Computed values

compound  symmetry  system  functional  calculated band gap [eV]  experiment
TiNbSi4  F222  -  revTPSS  0.00  -
rhombohedral CIrV2  R3m, no. 160  -  HSE06  0.00  -
tetragonal AlNbNi2  P4/mmm, no. 123  (1 1 0) surface plane, 17.6 Å thin film  HSE06  0.00  bulk AlNbNi2 (Fm-3m): band gap 0 eV (a metal, no gap)
tetragonal In2NZr4  I41/amd, no. 141  (0 0 1) surface plane, 13.8 Å thin film  PBEsol  0.00  -
monoclinic Ba3Bi4Sc2  C2/m, no. 12  -  HSE06  0.80  -
hexagonal CsLuTe2  P63/mmc, no. 194  -  PBEsol  1.15  -
trigonal Cu5In4Ni3  P-3m1, no. 164  (10-10) surface plane, 7.4 Å thin film  r²SCAN+rVV10  0.00  -
tetragonal AuCa5Pd4  P4/mmm, no. 123  (1 1 0) surface plane, 9.9 Å thin film  HISS  0.00  -
ScPdIn2  Cmcm  (001) surface, 3.6 Å film  LDA  0.00  -
BaMgCu  P4/nmm  (100) surface, 4.3 Å film  r2SCAN  0.00  -
monoclinic Al2Ga3P2Sb3  Cm, no. 8  -  N12-SX  1.30  -
monoclinic Ga4S2SeTe  Cm, no. 8  -  PBE0  2.44  -
monoclinic As3BiSe6  P21/m, no. 11  (0 1 0) surface plane, 7.7 Å thin film  WC  0.63  -
Au2Ag  Pnma  -  HISS  0.00  -
AgFeZr4  -  (110) film, approximately 9 Å thick  HSE06  0.00  -
cubic FeRuSnZr  P-43m, no. 215  -  HISS  1.65  -
RuRh8  I4/mmm  (100) surface, 12.0 Å film  HSE06  0.00  -
orthorhombic Cu2GeSeTe2  Imm2, no. 44  (1 0 0) surface plane, 8.5 Å thin film  SCAN+rVV10  0.00  -
PtNi3Al6  P3m1  -  HISS  0.00  -
orthorhombic B3N6NaPb2Sr2  Fmmm, no. 69  -  mTASK  1.76  -
MnGaB  Cmmm  (110) surface, 11.1 Å film  HSE06  0.00  -
rhombohedral AlGa2Pd4Sc  R-3m, no. 166  (10-10) surface plane, 3.8 Å thin film  HSE12  0.00  -
cubic Al12Cr  Im-3, no. 204  (0 0 1) surface plane, 3.7 Å thin film  r2SCAN  0.00  -
orthorhombic KPtRbTe2  Imm2, no. 44  -  sX-LDA  1.10  -